HSE06 hybrid DFT predicts that Bi2TeO6 [Cmce] has a calculated smallest direct gap of 2.86 eV and a calculated band gap with SOC of 2.82 eV.
r2SCAN+rVV10, with faces that a learned potential relaxed and DFT didn't gives Na3Os4O12 [Im-3] a nanoparticle formation energy ΔEf at a size of 5 nm, using slab models relaxed only with a machine-learned interatomic potential of -1.260 eV per atom.
r2SCAN+rVV10 gives a NaLi2Sb(331) slab [Fm-3m] a surface energy of 0.6 J m-2.
r2SCAN+rVV10 predicts that BaNd2S4 [I-42d] has a ΔEf of -2.4 eV per atom.
r2SCAN+rVV10 predicts that the (121) surface plane of platinum(II) sulfide (PtS) [P4_2/m] has a surface energy of 1.3 J m-2.
r2SCAN meta-GGA predicts that a Zr4CN3(01-18) slab [R-3m] has a surface energy of 1.6 J m-2.
r2SCAN meta-GGA gives alpha-BaCaAlF7 a ΔEf of -4.1 eV per atom.
r2SCAN+rVV10 gives gallium selenide (GaSe) [P-6m2] a compression modulus of 32 GPa. Experiment gives it a bulk modulus of 34 GPa (give or take 2, by compression).
r2SCAN meta-GGA gives a zinc-blende indium phosphide(110) slab [F-43m] an IP of 5.4 eV. Experimentally, it has an ionisation energy of 5.69 eV ((110) face, photothreshold).
HSE06 hybrid DFT predicts that PbSi3Te4 [Pm-3m] has a calculated bandgap energy of 0.0 eV.
r2SCAN meta-GGA gives Mn6Ga2C [P4/mmm] an elongation of the equilibrium crystal habit of 1.02, an equilibrium morphology flatness of 1, an area fraction of the dominant facet family in the Wulff shape of 44 %, a mean specific surface energy of the Wulff polyhedron of 1.58 J m-2, a formation energy of a 5-nanometer particle of 0.005 eV per atom and a Wulff crystal sphericity of 0.93.
HSE06 hybrid DFT gives Bi3SbTe6 [P2_1/m] a calculated bandgap energy of 0.9 eV.
r2SCAN+rVV10 predicts that monoclinic titanium tetrabromide has a net magnetic moment μ of 0.0 μB/atom.
r2SCAN+rVV10 gives Ca2Ir2Ga [Immm] an elongation of the equilibrium crystal habit of 1.1, an equilibrium morphology flatness of 1.2, an area fraction of the dominant facet family in the Wulff shape of 31 %, a mean specific surface energy of the Wulff polyhedron of 1.333 J m-2, a formation energy of a 5-nanometer particle of -0.390 eV per atom and a Wulff crystal sphericity of 0.94.
r2SCAN meta-GGA predicts that fluorite-type scandium dihydride [Fm-3m] (no spin) has a ΔEf of -0.7 eV per atom. In experiments on ScH2 (Fm-3m), the formation enthalpy is -0.691 eV/atom.
RPBE gives an ErMn2Ge2(001) slab [I4/mmm] (slab: large) a RPBE ΔE_ads(*H) of -0.258 eV.